When Mo2WSe3Te3 (Cm, monoclinic) is calculated with HSE06+D3, the volume is 22.7 Å³ per atom. We ran r2SCAN on U2RuC2 (I4/mmm) (remark: doubtful) and found that its volume is 14.9 Å³ per atom. We ran MACE-MPA-0 (machine-learned potential) on Bi4SnCd3Cu4 (P-43m, cubic) and found that its volume is 23.8 Å³ per atom. When Sn2BaTe3 (Pmc2_1, orthorhombic) is calculated with r2SCAN, the volume is 36.3 Å³ per atom. We ran PET-OMat-S (machine-learned potential) on VZrN2 (P4/mmm, tetragonal) and found that its volume is 10.7 Å³ per atom. When AgBC4P3N (R3m, rhombohedral) is calculated with r2SCAN, the volume is 24.7 Å³ per atom. We ran PBEsol on TiRu4Rh3 (Pmm2, orthorhombic) and found that its volume is 13.6 Å³ per atom. We ran Stillinger-Weber (force field) on Hg4CdSe4Te (I-4m2, tetragonal) and found that its volume is 29.1 Å³ per atom. We ran PBEsol on MgHfZrPd (P4mm) and found that its volume is 19.4 Å³ per atom. When Al2In2BAs2P3 (Cm, monoclinic) is calculated with PBEsol, the volume is 21.0 Å³ per atom. We ran r2SCAN on Rh3Ir4 (I4/mmm, tetragonal) and found that its volume is 14.1 Å³ per atom. We ran MACE-MPA-0 (machine-learned potential) on WV2ZrC2 (Pmma, orthorhombic) and found that its volume is 12.5 Å³ per atom. We ran HSE06 on Ir4Ti4LuGd (Cmmm, orthorhombic) and found that its volume is 19.0 Å³ per atom. When Al8Cd2As7PS2 (Pm, monoclinic) is calculated with PET-OMAD-S (machine-learned potential), the volume is 22.9 Å³ per atom. We ran PBEsol on Al4Ni5Sc (P4/mmm, tetragonal) and found that its volume is 12.4 Å³ per atom. When Sn4Au2Ni (C2/m, monoclinic) is calculated with SevenNet-0 (machine-learned potential), the volume is 22.6 Å³ per atom. We ran r2SCAN on ordered MgS0.2Te0.8 (Imm2, orthorhombic) and found that its volume is 31.1 Å³ per atom. When ZnAu2Pd2 (Fmmm, orthorhombic) is calculated with r2SCAN+SOC, the volume is 15.5 Å³ per atom. We ran r2SCAN on LuNbO4 (lutetium niobate) (I4_1/amd, tetragonal) and found that its volume is 14.1 Å³ per atom. When Ni2ZnBa3O6 (C2, monoclinic) is calculated with HSE06, the volume is 16.7 Å³ per atom. We ran HSE06 on NbYb2AsO8 (I-4m2, tetragonal) and found that its volume is 13.2 Å³ per atom. We ran PBEsol on NbTaY5O12 (C2, monoclinic) and found that its volume is 13.2 Å³ per atom. When PdFe3 (Pm-3m) is measured, the volume is 13.91 Å³/atom (diffraction). When L12-ordered PdFe3 is calculated with PBEsol, the volume is 12.3 Å³ per atom. When Al6AuDy2Si4 (R-3m) is measured, the volume is 19.61 Å³/atom (293 K, diffraction). We ran PET-OMat-S (machine-learned potential) on Al6AuDy2Si4 (R-3m, rhombohedral) (remark: not the ground state) and found that its volume is 19.7 Å³ per atom.